- Zn2SeTe (space group P3m1): HSE06@PBE calculated band gap 1.4 eV [observed: ZnSe0.5Te0.5 (alloy, F-43m): band gap 2.12 eV]
- cristobalite-type BPO4 (space group I-4), +1.5% biaxial strain in the (001) plane: PBEsol calculated band gap 7.3 eV
- TiAl2SrO6 (space group R32), at 7.5 GPa: PBE+U calculated band gap 1.9 eV
- GaAl3Sb2As2 (space group Fmm2): HSE06@PBE calculated band gap 1.1 eV
- In3Al3N4As2 (space group P3m1), +0.75% biaxial strain in the (0001) plane: PBEsol calculated band gap 0.0 eV
- ScInN2 (space group P-4m2), -1% biaxial strain in the (001) plane: GW (G0W0 from PBE) calculated band gap 2.0 eV
- BeF2 (space group Fm-3m): HSE06@PBE calculated band gap 8.6 eV
- Sc2InN3 (space group P-3m1): PBEsol calculated band gap 1.0 eV
- cubic HfPbO3 (space group Pm-3m): HSEsol calculated band gap 3.4 eV [observed: HfPbO3 (perovskite, Pbam): band gap 3.4 eV (optical measurement)]
- Si2GeO6 (space group C2), +3% biaxial strain in the (001) plane, other dimensions held: HSE06@PBE calculated band gap 6.3 eV
- Zr2Si4C3Ge3 (space group P3m1): PBE+SOC calculated band gap 0.0 eV
- ScMgTe2I (space group P2/m): PBE calculated band gap 0.2 eV
- Mn2BeS2Se (space group P3m1): PBE (remark: not the ground state) calculated band gap 0.0 eV
- WS2 (space group P6_3/mmc), -2.4% biaxial strain in the (0001) plane: LDA calculated band gap 0.9 eV [observed: unstrained WS2 (2H, P63/mmc): band gap 1.35 eV (single crystal, 300 K, indirect, optical absorption)]
- AlInCu2O4 (space group P-3m1): r2SCAN calculated band gap 0.9 eV
- PbHg2ZnTe4 (space group Pmm2): HSE06 calculated band gap 0.7 eV
- Al2Ga3InN6 (space group Pm): HSE06@PBE calculated band gap 2.7 eV
- 3C-SiC (space group F-43m), +1% biaxial strain in the (001) plane: PW91 calculated band gap 1.3 eV [observed: unstrained SiC (β, sphalerite, F-43m): band gap 2.3 eV (298 K)]
- WHf3O8 (space group C222): AM05 (remark: doubtful: a missing or small moment may come from starting with too little spin, or none) calculated band gap 0.0 eV
- TiZrO4 (space group P-4m2), at 10 GPa: TPSS calculated band gap 2.5 eV [observed: TiZrO4 (alloy, Pbcn) at ambient pressure: band gap 3.65 eV (diffuse reflectance at room temperature)]
- Ba2AlTaO6 (space group Fm-3m): HSEsol calculated band gap 5.0 eV
- AlLiO2 (space group P4_12_12): PBE0@PBE calculated band gap 7.2 eV
- TiZrSr2O6 (space group P4/mmm): PBE calculated band gap 1.8 eV
- ReMoW2Se8 (space group P3m1): r2SCAN+rVV10 calculated band gap 0.0 eV